Computed values

spinel cadmium thiochromite | OFR2 | μ_spin(Cr) 2.69 μ_B [experiment: ordered moment 3 μB (normal cubic spinel, single crystal, for Cr, 2 K, SQUID magnetometry)]
CrCl3 (C2/m) | r2SCAN meta-GGA | μ_spin(Cr) 2.71 μ_B [experiment: CrCl3 (R-3): ordered moment 2.86 μB (for Cr, at 5.5 K, by neutron diffraction, on a single crystal)]
CaTi2O4-type magnesium chromite | rev-vdW-DF2 | μ_spin(Cr) 2.25 μ_B [experiment: MgCr2O4 (phase not stated): ordered moment 2.63 μB (for Cr, 4.2 K)]
orthorhombic Cr2SiO4 (chromous orthosilicate) (Fddd, No. 70) | vdW-DF3-opt2 | μ_spin(Cr) 2.54 μ_B
cubic ZnCr2Se4 (Fd-3m, No. 227) | OFR2 | μ_spin(Cr) 2.77 μ_B [experiment: ordered moment 3 μB (for Cr, 4.2 K)]
spinel mercury chromium selenide | DFT-LDA | μ_spin(Cr) 2.70 μ_B [experiment: ordered moment 3 μB (for Cr, 2 K, saturation magnetization per Cr ion)]
tetragonal Cr5B3 (I4/mcm, No. 140) | r2SCAN-L | μ_spin(Cr) 0.00 μ_B
NaCrSi2O6 (C2/c) | HSEsol | μ_spin(Cr) 2.41 μ_B [experiment: ordered moment 2.3 μB (for Cr)]